Calculated properties

Calculations on RbPdP in #129 with vdW-DF3-opt2 yield a volume of 30.1 Å3/atom.
Calculations on NaAlGeO4 in I-4 with r2SCAN meta-GGA yield a static k value of 5.7.
Calculations on Cs2AgPdCl5 in #123 with HSE06 hybrid DFT yield a formation enthalpy of -1.36 eV per atom.
Calculations on ScZn3 in #194 with r2SCAN+rVV10, from the Fermi surface yield an average unscreened plasma frequency of 4.78 eV.
Calculations on SbAs3S6 in #7 with at 0 K, r2SCAN+rVV10 yield a largest linear electro-optic coefficient at constant strain of 8.26 pm/V, a maximum clamped electro-optic figure of merit n³r of 142.3 pm/V and a clamped n³r/ε in the optimal direction (ε parallel to the applied field) of 13.94 pm/V.
With PBEsol, harmonic, we obtain for LiSc3C4 in #71 a lowest zone-centre optic phonon wavenumber calculated with PBEsol (negative when imaginary) of 211 1/cm, a GGA-PBEsol frequency of the top Gamma-point phonon excluding the LO shift of 1231 1/cm, a minimum phonon wavenumber over wave vectors that double the unit cell (DFT-PBEsol, negative when imaginary) of 127 1/cm, a GGA-PBEsol frequency of the leading phonon instability (negative, 0 if absent) of 0 1/cm, a highest phonon frequency calculated with PBEsol of 1231 1/cm and a ⟨ωph⟩ from PBEsol of 418 1/cm.
With r2SCAN+D4, we obtain for HgAlCl4 in #2 a formation enthalpy of -1.47 eV per atom.
Calculations on Ca2SbN3 in C2/m with r2SCAN meta-GGA yield a volume of 13.4 Å3/atom.
Calculations on CsKAu2 in P-6m2 with r2SCAN+rVV10 yield a formation enthalpy of -0.26 eV per atom.
With vdW-DF-cx, we obtain for ZrSi2S6 in #12 a magnetic moment per atom of 0.00 μB per atom.
With GGA-PBEsol, we obtain for NaLa3I4 in #164 a mass density of 6.28 g/cm³ and a DOS(EF) of 0.43 per eV per atom.
Calculations on CaSiN2 (calcium silicon nitride) in #33 with r2SCAN+rVV10 yield a formation enthalpy of -1.49 eV per atom.
With PBEsol, with HSE06's band energies, we obtain for 3C-aluminum nitride (carriers: holes) a μh (best axis, full matrix elements) of 26 cm² V⁻¹ s⁻¹, a weighted hole mobility μ(m*_DOS/me)^(3/2) of 460 cm² V⁻¹ s⁻¹, a τm (holes) of 22 fs, a percentage of p-type resistivity from acoustic phonons of 65 % and a hole DOS effective mass from the HSE06 band structure of 6.81 mₑ.
With r2SCAN meta-GGA, we obtain for NiAs-type TiSe in P63/mmc a largest atomic magnetic moment of 1.02 Bohr magnetons, a magnetization of 0.00 T, an absolute spin polarisation at the Fermi level of 0.0 % and a min(E_non-FM) − EFM of -57 meV per magnetic atom.
Calculations on LaYCF in P-3m1 with r2SCAN meta-GGA yield a magnetic moment per atom of 0.00 μB per atom.
With r2SCAN+U, we obtain for Li2CoO2F in #160 (spin-unpolarized) a computed Eg^dir of 2.34 eV.
With r2SCAN+rVV10, we obtain for Re2Al in #139 a charge-current spin polarization Pj (majority spin positive) of 0.0 %, a Fermi velocity (RMS average) of 5.33 10⁵ m/s, a lowest plasma frequency ωp along any direction of 4.41 eV, a ρλ product of 11.9 10⁻¹⁶ Ω m², a ρ0λ along the optimal transport axis of 11.3 10⁻¹⁶ Ω m² and a ρ0λ along the worst transport axis of 13.6 10⁻¹⁶ Ω m².
Calculations on SnS (tin monosulfide) in #186 with r2SCAN+rVV10 yield a lowest optical phonon frequency ω_opt(Γ) of 22 1/cm and a frequency of the highest optical mode at the Γ point (LO–TO splitting included) of 293 1/cm.
Calculations on TaI2Br3 in #59 with r2SCAN meta-GGA yield an I EFG Vzz of 39.70 10²¹ V/m², an EFG asymmetry parameter η at I of 0.67 and a highest ¹²⁷I nuclear quadrupole resonance (NQR) frequency of 184.6 MHz.
With r2SCAN+rVV10, we obtain for WS2 (tungsten disulfide) in #157 a volume of 18.5 Å3/atom. In the lab, WS2 (R3m) shows a volume of 17.74 Å³/atom (diffraction).
With r2SCAN meta-GGA, we obtain for SnGeSe3 in #36 a mass density of 4.72 g/cm³, an energy above the lowest-energy combination of other phases of 63 meV atom⁻¹ and a cohesive energy of 3.25 eV per atom.
Calculations on ReAlSi in #72 with r2SCAN meta-GGA yield a magnetic moment per atom of 0.00 μB per atom.
With PBEsol, for the best-conducting or the mean polarisation, we obtain for MgCuIn in #194 (wavelength: 250, thickness: 10) a lowest plasmon energy for the most conductive or the average polarisation of 11.92 eV.
Calculations on K2PdCl4 (potassium tetrachloropalladate(II)) in #123 with r2SCAN meta-GGA yield a formation enthalpy of -1.62 eV per atom. In experiments on it, the formation enthalpy is -259 kcal/mol, or -1.6 eV/atom.
With r2SCAN+rVV10, we obtain for ZrSnO3 in Pnma a formation enthalpy of -2.66 eV per atom.
With r2SCAN+rVV10, we obtain for K2NiH6 in #225 a mass density of 1.96 g/cm³, an energy above the lowest-energy combination of other phases of -56 meV atom⁻¹ and a cohesive energy of 2.59 eV per atom.
Calculations on Ba2CuO2F in R-3m with r2SCAN with independent particles and HSE06's gap yield an independent-particle electronic dielectric constant of 3.31, an Abbe number of 20.8, a spread in the absorption edge across light polarizations of 0.09 eV and an abs. coeff. (589 nm) of 0.00 per μm.
Calculations on LuPd2Si2 in I4/mmm with phonons alone in r2SCAN, at 300 K yield an electronic mean free path ℓ at T = 300 K calculated with r²SCAN of 7.8 nm.
Calculations on CaRh2PtB2 in #65 with r2SCAN meta-GGA yield an α_sol (flat surface) of 42 %, a −ε1/ε2 at 800 nm of 0.07, a reflectance R at λ = 800 nm of 57 %, a daylight transmittance at a film thickness of 10 nm of 31 % and a difference in reflectivity between polarization directions at a wavelength of 800 nm of 22 points.
With GGA-PBEsol, we obtain for LiZr3P4 in Cmmm a mass density of 4.70 g/cm³ and a DOS(EF) of 0.26 per eV per atom.
With isotropic Eliashberg theory in PBEsol, we obtain for ZrTiN in #74 a Tc (isotropic Migdal–Eliashberg) of 0.0 K.
With r2SCAN meta-GGA, we obtain for Ti4NbN5 in R-3m a mass density of 6.05 g/cm³, an energy above the lowest-energy combination of other phases of 42 meV atom⁻¹, a cohesive energy of 6.69 eV per atom and a DOS(EF) of 0.41 per eV per atom.